First-principles data

Formula; Symmetry; Case; Functional; Remark; Result; experiment
BaSrAl₂Ga₂O₈; No. 147; -0.5% biaxial strain parallel to (0001); DD-RSH-CAM; -; calculated smallest direct gap 7.542 eV; -
SrBrI; No. 129; -; DFT (PBEsol); without LO-TO splitting; top zone-centre optical mode 148 cm-1; -
CsRb₃O₄; No. 5; -; GAM; doubtful: it includes the strain energy of another functional's geometry; heat of formation -0.80 eV/atom; -
BaPdBiO₆; No. 149; -; DFT-LDA; -; mean atomic volume 15.6 Å³ per atom; -
TaAl₂; No. 129; -; r2SCAN+SOC; -; mean atomic volume 17.5 Å³ per atom; -
LaAuSO2; P21; -3.6% biaxial strain in the (001) plane; SCAN; -; calculated E_g 1.49 eV; -
MgTiAg₄; No. 65; -; r2SCAN meta-GGA; -; DOS within ~0.2 eV of E_F 0.443 states/eV per atom; -
Pt2AgZn; Pmm2; -; r2SCAN meta-GGA; -; "DOS within ~0.2 eV of E_F 0.351 states/eV per atom; avg. Fermi velocity v_F 7.296 10⁵ m/s; intraband plasma frequency ω_p (isotropic average) 6.018 eV; product of resistivity and electron mean free path, averaged over directions 11.24 10⁻¹⁶ Ω m²"; -
SnCd₄Se₂Te₃; No. 160; -; DFT (PBEsol); -; minimum optical phonon frequency ω_min at the Γ point (imaginary modes negative) 35.49 cm-1; -
GeSn₉; No. 160; -1.5% biaxial strain parallel to (0001); DFT-LDA; -; calculated E_g 0.00 eV; -
CdHg3ZnS5; Imm2; at 2 GPa; Stillinger-Weber (force field); -; minimum optical phonon frequency ω_min at the Γ point (imaginary modes negative) 44.84 cm-1; -
In₄GaP₄As; No. 44; -; AK13; -; harmonic mean of the directional hole effective masses 0.272 m₀; -
TaZr₄TiN₆; No. 99; -; DFT (PBEsol); -; "DOS within ~0.4 eV of E_F 0.360 states/eV per atom; Voigt–Reuss–Hill shear modulus 160.1 GPa; VRH-averaged elastic modulus E 404.0 GPa; second-order elastic constant C11 492.3 GPa; second-order elastic constant C12 245.2 GPa; second-order elastic constant C13 116.0 GPa"; -
BaCuBSe₃; No. 12; at 6 GPa; r2SCAN+D3(BJ)-ATM; -; mean atomic volume 21.2 Å³ per atom; -
Tl₂Ag₂SeTe; No. 187; -; DFT (PBEsol); -; B_0 39 GPa; -
CeCoSiGe2; I4mm; -; DFT (PBEsol); -; mean atomic volume 16.8 Å³ per atom; -
Au₃Sn; No. 59; -; DFT (PBEsol); -; "ρ 15.89 g/cc; nearest-neighbor distance averaged over all atoms 2.902 Å; lattice parameter a 5.001 Å; length of lattice vector b 5.867 Å; c 5.054 Å; average of the 12 shortest interatomic distances from the Au site 2.971 Å"; -
Te2Se; P63mc; at 3 GPa; HSE06+D3(BJ); -; mean atomic volume 26.2 Å³ per atom; -
Zr₃S₂Se₄; No. 146; -; GFN1-xTB (tight binding); "doubtful: it relaxed to a cell whose proportions differ from the given one's by over 8%; without LO-TO splitting"; top zone-centre optical mode 259 cm-1; -
Ag₂Zn₂In₂Se₅S; No. 1; -; DFT (PBEsol); doubtful: it relaxed to a cell whose proportions differ from the given one's by over 8%; B_0 58 GPa; -
FeCd₂Ag; No. 123; +1% biaxial strain parallel to (001); DFT (PBEsol); -; mean atomic volume 16.7 Å³ per atom; -
Ti₈Pd; No. 139; -; r2SCAN meta-GGA; without LO-TO splitting; top zone-centre optical mode 260 cm-1; -
SrMgAu2Ga2; P-3m1; -; LDA (VWN); -; DOS within ~0.2 eV of E_F 0.354 states/eV per atom; -
SiGe; No. 156; -; DFT (PBEsol); without LO-TO splitting; top zone-centre optical mode 409 cm-1; Si0.5Ge0.5 (diamond-type random alloy, Fd-3m): highest zone-centre phonon 490 cm⁻¹ (film, 300 K, Raman scattering)
Ga2AlNAs2; Cm; -; DFT (PBEsol); -; DOS within ~0.4 eV of E_F 0.103 states/eV per atom; -
CaZnO2; P-4m2; -; r2SCAN meta-GGA; -; mean atomic volume 13.0 Å³ per atom; -
Cu₂ZnZrSe₄; No. 121; +1.5% [001]/[100] shear strain; r2SCAN meta-GGA; without LO-TO splitting; top zone-centre optical mode 263 cm-1; -
TaGeSi; P4/mmm; -; PET-OMat-S (machine-learned potential); -; mean atomic volume 15.6 Å³ per atom; -
Na2ZrCl6; R-3; -; HSE06+D3; -; calculated E_g 5.05 eV; -
CrPt4; I4/m; -; DFT (PBEsol); not the ground state; "second-order elastic constant C13 204.3 GPa; second-order elastic constant C33 360.5 GPa; second-order elastic constant C44 145.8 GPa; largest atomic spin magnetic moment 1.438 Bohr magnetons; Hill-averaged Poisson ratio 0.307; longitudinal sound velocity v_l (polycrystalline) 4.644 km s⁻¹"; -
Au₂ZnSnSeTe₃; No. 8; -; PET-OMAD-S (machine-learned potential); -; mean atomic volume 29.6 Å³ per atom; -
Cs₂HfBr₅I; No. 107; -; r2SCAN meta-GGA; -; "lattice parameter a 7.893 Å; c 11.12 Å; ρ 4.652 g/cc; nearest-neighbor distance averaged over all atoms 2.937 Å; shortest Hf–X distance (X in the first shell) 2.610 Å; maximum distance from Hf to its first-shell neighbors 2.875 Å"; -